Crystal	Space group	Theory	Result	lab value
Na6SeS5	P-62m	DFT-HSE06	calculated minimum direct energy gap 2.13 eV; calculated Eg (with SOC) 2.07 eV	-
Cu3Nb7O19	P63/m	DFT-HSE06	calculated minimum direct energy gap 1.87 eV; calculated Eg (with SOC) 1.68 eV	-
In3AlAs4	P-43m	DFT-HSE06	calculated minimum direct energy gap 0.96 eV; calculated Eg (with SOC) 0.84 eV; crystal density 5.17 g/cm3; decomposition energy ΔEd (compound minus competing phases) 10 meV atom⁻¹	-
Li4Mg2GeSe2	P-3m1	r2SCANh	calculated minimum direct energy gap 1.89 eV; calculated Eg (with SOC) 1.11 eV; crystal density 2.92 g/cm3; decomposition energy ΔEd (compound minus competing phases) 42 meV atom⁻¹	-
CdZnSi2As4	I-4	r2SCAN+rVV10	calculated minimum direct energy gap 1.34 eV	-
MgV2O6	C2/m	DFT-HSE06	calculated minimum direct energy gap 4.46 eV; crystal density 3.10 g/cm3; decomposition energy ΔEd (compound minus competing phases) 22 meV atom⁻¹	-
magnesium difluoride	I41/amd	DFT-HSE06	calculated minimum direct energy gap 9.86 eV	MgF2 (P42/mnm): band gap = 12.4 eV (reflectance)
strontium manganate(VI)	P21/c	DFT-HSE06	calculated minimum direct energy gap 1.76 eV	-
AgAl4O7	C2/m	DFT-PBEsol	calculated minimum direct energy gap 0.55 eV	-
KBa3SbTe2	Cc	DFT-HSE06	calculated minimum direct energy gap 2.24 eV; calculated Eg (with SOC) 2.02 eV	-
ZrGe7O16	C2	DFT-HSE06	calculated minimum direct energy gap 5.73 eV; crystal density 3.46 g/cm3; decomposition energy ΔEd (compound minus competing phases) 55 meV atom⁻¹	-
PbCdGeS4	I-4	DFT-r2SCAN	calculated minimum direct energy gap 2.41 eV	-
CdI2-type manganese(IV) oxide	-	r2SCAN+U	calculated minimum direct energy gap 2.40 eV	MnO2 (P42/mnm): band gap = 0.26 eV (powder)
Te20O41	P1	B3LYP	calculated minimum direct energy gap 4.65 eV; crystal density 4.90 g/cm3	-
CaBi4O9	P-3	DFT-HSE06	calculated minimum direct energy gap 0.51 eV; calculated Eg (with SOC) 0.58 eV	-
LiGeSeS	P21/c	DFT-HSE06	calculated minimum direct energy gap 2.73 eV; calculated Eg (with SOC) 2.57 eV	-
RbLiO	Cmce	DFT-HSE06	calculated minimum direct energy gap 3.72 eV; calculated Eg (with SOC) 3.72 eV; crystal density 3.60 g/cm3; decomposition energy ΔEd (compound minus competing phases) -3 meV atom⁻¹	-
MgCd4O5	R-3m	DFT-HSE06	calculated minimum direct energy gap 1.26 eV; calculated Eg (with SOC) 1.25 eV	-
BeCN2	Cmc21	DFT-HSE06	calculated minimum direct energy gap 3.48 eV	-
BaBeO2	Fmmm	DFT-HSE06	calculated minimum direct energy gap 5.07 eV; calculated Eg (with SOC) 4.52 eV	-
Y3Cu3Sb4	I-43d	DFT-HSE06	calculated minimum direct energy gap 0.70 eV; calculated Eg (with SOC) 0.51 eV	-
Mn5Ge4O18	C2/m	DFT-HSE06	calculated minimum direct energy gap 3.60 eV	-
Ba2BiInSe5	Cmc21	DFT-HSE06	calculated minimum direct energy gap 2.08 eV; calculated Eg (with SOC) 1.64 eV	optical gap = 1.4 eV (powder, 298 K, diffuse reflectance)
Zn2Sc3In5Sn2O18	P-1	DFT-r2SCAN	calculated minimum direct energy gap 2.47 eV	-